DFT results

According to r2SCAN meta-GGA, orthorhombic ThCa2S4 (#65) (-4.5% uniaxial strain along [001]) has a unit-cell edge length a of 8.159 Å, a lattice constant b of 11.69 Å, a cell parameter along the c axis of 3.954 Å, a density of 3.880 g cm⁻³, a ⟨d_NN⟩ of 2.793 Å and a shortest center-to-vertex distance in the Th coordination polyhedron of 2.762 Å.

According to r2SCAN meta-GGA, monoclinic Sc2Se3 (#15) has a unit-cell edge length a of 6.745 Å, a lattice constant b of 11.49 Å, a cell parameter along the c axis of 6.635 Å, a density of 4.487 g cm⁻³, a ⟨d_NN⟩ of 2.670 Å and a cell angle beta (conventional cell) of 109.8 degrees. Measurements on Sc2Se3 (Sc2S3 type, orthorhombic, Fddd) find a density of 4.55 g/cm³ (298 K).

According to r2SCAN meta-GGA, tetragonal ordered Ga0.6Al0.4N (#119) (at 2 GPa) has a unit-cell edge length a of 3.139 Å, a cell parameter along the c axis of 22.14 Å, a density of 5.072 g cm⁻³, a ⟨d_NN⟩ of 1.914 Å, a shortest center-to-vertex distance in the Ga coordination polyhedron of 1.938 Å and a distance from Ga to its farthest first-shell neighbor of 1.945 Å.

At the r2SCAN meta-GGA level, rhombohedral NiBa3O4 (#167) (-1.2% uniaxial strain along [11-20]) shows a unit-cell edge length a of 7.828 Å, a cell parameter along the c axis of 16.74 Å, a density of 6.045 g cm⁻³, a ⟨d_NN⟩ of 2.259 Å, a shortest center-to-vertex distance in the Ni coordination polyhedron of 1.810 Å and a distance from Ni to its farthest first-shell neighbor of 1.816 Å.

According to r2SCAN meta-GGA, tetragonal InRh2Fe (#123) (at 3 GPa) has a unit-cell edge length a of 3.073 Å, a cell parameter along the c axis of 6.232 Å, a density of 10.62 g cm⁻³, a ⟨d_NN⟩ of 2.637 Å, a shortest center-to-vertex distance in the In coordination polyhedron of 2.755 Å and a distance from In to its farthest first-shell neighbor of 3.116 Å.

According to r2SCAN meta-GGA, orthorhombic V4C3 (#65) has a unit-cell edge length a of 5.756 Å, a lattice constant b of 8.238 Å, a cell parameter along the c axis of 2.911 Å, a density of 5.769 g cm⁻³ and a ⟨d_NN⟩ of 2.016 Å.

According to r2SCAN meta-GGA, tetragonal ordered Mg0.5Cd0.25Zn0.25O (#115) (+3% biaxial strain in the (001) plane) has a unit-cell edge length a of 3.407 Å, a cell parameter along the c axis of 8.925 Å, a density of 4.654 g cm⁻³, a ⟨d_NN⟩ of 2.011 Å, a shortest center-to-vertex distance in the Zn coordination polyhedron of 1.995 Å and a distance from Zn to its farthest first-shell neighbor of 1.995 Å.

At the HSE06 hybrid DFT level, trigonal ordered ZnS0.5Te0.5 (#156) (+2% uniaxial strain along [11-20]) shows a unit-cell edge length a of 4.097 Å, a cell parameter along the c axis of 13.34 Å, a density of 4.909 g cm⁻³, a ⟨d_NN⟩ of 2.449 Å, a shortest center-to-vertex distance in the Te coordination polyhedron of 2.587 Å and a distance from Te to its farthest first-shell neighbor of 2.656 Å.

At the DFT (PBEsol) level, tetragonal Ta3B2 (#127) shows a unit-cell edge length a of 6.159 Å, a cell parameter along the c axis of 3.269 Å, a density of 15.12 g cm⁻³ and a ⟨d_NN⟩ of 2.233 Å. Experimentally, Ta3B2 (P4/mbm) has a = 6.184 Å (U3Si2 type) and a density of 15 g/cm³ (X-ray).

According to r2SCAN meta-GGA, tetragonal ZnMg5O6 (#123) (at 3 GPa) has a unit-cell edge length a of 2.961 Å, a cell parameter along the c axis of 12.56 Å, a density of 4.266 g cm⁻³, a ⟨d_NN⟩ of 2.083 Å, a shortest center-to-vertex distance in the Zn coordination polyhedron of 2.094 Å and a distance from Zn to its farthest first-shell neighbor of 2.128 Å.

At the r2SCAN meta-GGA level, trigonal Ge5Si (#164) shows a unit-cell edge length a of 3.964 Å, a cell parameter along the c axis of 19.65 Å, a density of 4.858 g cm⁻³ and a ⟨d_NN⟩ of 2.428 Å.

According to r2SCAN meta-GGA, monoclinic Al4CaO7 (#15) has a unit-cell edge length a of 12.86 Å, a lattice constant b of 8.876 Å, a cell parameter along the c axis of 5.449 Å, a density of 2.897 g cm⁻³, a ⟨d_NN⟩ of 1.795 Å and a cell angle beta (conventional cell) of 106.5 degrees. Measurements on it find a = 12.894, b = 8.89, c = 5.449 Å (powder, X-ray diffraction, on the paper's own axes) and a density of 2.9 g/cm³ (monoclinic, theoretical density).

At the r2SCAN meta-GGA level, tetragonal HfO2 (#137) (-1.2% biaxial strain in the (001) plane) shows a unit-cell edge length a of 3.518 Å, a cell parameter along the c axis of 5.202 Å, a density of 10.86 g cm⁻³, a ⟨d_NN⟩ of 2.038 Å, a shortest center-to-vertex distance in the O coordination polyhedron of 2.038 Å and a distance from O to its farthest first-shell neighbor of 2.038 Å. Experimentally, unstrained HfO2 (tetragonal, P42/nmc) has a density of 10.01 g/cm³ (theoretical density).

According to r2SCAN meta-GGA, triclinic Ag2AcBSe3S (#1) has a unit-cell edge length a of 6.099 Å, a lattice constant b of 6.173 Å, a cell parameter along the c axis of 6.183 Å, a density of 6.718 g cm⁻³, a ⟨d_NN⟩ of 2.293 Å and a shortest center-to-vertex distance in the Se coordination polyhedron of 2.083 Å.

According to r2SCAN meta-GGA, TaAu (P4/nmm) has a unit-cell edge length a of 2.876 Å, a cell parameter along the c axis of 8.510 Å, a density of 17.83 g cm⁻³, a ⟨d_NN⟩ of 2.876 Å, a shortest center-to-vertex distance in the Au coordination polyhedron of 2.876 Å and a distance from Au to its farthest first-shell neighbor of 3.001 Å.

At the r2SCAN meta-GGA level, rhombohedral SnTi2N (#166) shows a unit-cell edge length a of 3.170 Å, a cell parameter along the c axis of 20.24 Å, a density of 6.464 g cm⁻³ and a ⟨d_NN⟩ of 2.317 Å.